Calculated properties

Calculations on collapsed tetragonal Ca122 with TPSS yield a DOS within ~0.2 eV of EF of 0.487 states/eV per atom.

With PBE, we obtain for TlPb2 in P6/mmm a DOS within ~0.2 eV of EF of 0.543 states/eV per atom.

With PBE, we obtain for bct indium a DOS within ~0.2 eV of EF of 0.469 states/eV per atom and a Fermi-surface average of vF of 14.33 10⁵ m/s.

Calculations on CuCdSn2O6 in R3 with PBEsol yield a DOS within ~0.2 eV of EF of 0.343 states/eV per atom, a spin polarization near the Fermi level of -99.76 % and a maximum spin magnetic moment on a single atom of 0.620 μB.

Calculations on orthorhombic intermetallic TaRuIrCo in Pmmm, no. 47 (+3.6% uniaxial strain along [010]) with WC yield a DOS within ~0.2 eV of EF of 0.898 states/eV per atom and a Fermi-surface average of vF of 3.719 10⁵ m/s.

Calculations on half-Heusler NiMnSb with PBEsol yield a DOS within ~0.2 eV of EF of 0.246 states/eV per atom, a Fermi-surface average of vF of 8.010 10⁵ m/s, a spin polarization near the Fermi level of 92.93 % and a maximum spin magnetic moment on a single atom of 3.522 μB. Measurements on it find an ordered moment of 3.85 μB (for Mn, XMCD sum rules).

Calculations on tetragonal intermetallic Fe3Rh2Co3Ga2 in P4mm, no. 99 with LDA yield a DOS within ~0.2 eV of EF of 0.654 states/eV per atom, a spin polarization near the Fermi level of -46.15 % and a maximum spin magnetic moment on a single atom of 2.866 μB.

Calculations on tetragonal Li2Fe2PAs in P4mm, no. 99 (+3% biaxial strain in the (110) plane) with PBEsol yield a DOS within ~0.2 eV of EF of 0.573 states/eV per atom, an energy relative to the unstrained structure of 12.30 meV per atom and a mean in-plane stress σ∥ (positive = tensile) of 4.565 GPa.

Calculations on tetragonal tungsten chromium oxide WCrO6 in P4/mmm, no. 123 with PBEsol yield a DOS within ~0.2 eV of EF of 0.429 states/eV per atom, a modulus of rigidity (Hill average) of 119.6 GPa, a Hill Young's modulus EH of 307.1 GPa, a C11 of 591.6 GPa, a C12 of 57.67 GPa and a C13 of 59.70 GPa.

Calculations on TlGaSeTe in P4mm (at 6 GPa) with LDA yield a DOS within ~0.2 eV of EF of 0.400 states/eV per atom and a Fermi-surface average of vF of 8.416 10⁵ m/s.

Calculations on Ge3Sn2C3 in P3m1 with RPBE yield a DOS within ~0.2 eV of EF of 0.186 states/eV per atom.

Calculations on NaTl-type LiCd with LDA yield a DOS within ~0.2 eV of EF of 0.341 states/eV per atom and a Fermi-surface average of vF of 9.996 10⁵ m/s.

With PBE, we obtain for monoclinic intermetallic TiNb2Mo5 in Cm, no. 8 (-2.4% biaxial strain in the (001) plane) a DOS within ~0.2 eV of EF of 0.658 states/eV per atom, an energy relative to the unstrained structure of 22.18 meV per atom and a mean in-plane stress σ∥ (positive = tensile) of -8.761 GPa.

With LDA, we obtain for trigonal molybdenum vanadium carbide MoVC2 in P-3m1, no. 164 a DOS within ~0.2 eV of EF of 0.711 states/eV per atom and a Fermi-surface average of vF of 3.154 10⁵ m/s.

Calculations on YSc2N3 in P-3m1 (+2% biaxial strain in the (10-10) plane) with PBEsol yield a DOS within ~0.2 eV of EF of 0.027 states/eV per atom, an energy relative to the unstrained structure of 12.56 meV per atom and a mean in-plane stress σ∥ (positive = tensile) of 8.125 GPa.

With r2SCAN, we obtain for trigonal Ta2GeSn in P3m1, no. 156 a DOS within ~0.2 eV of EF of 0.424 states/eV per atom and a Fermi-surface average of vF of 5.310 10⁵ m/s.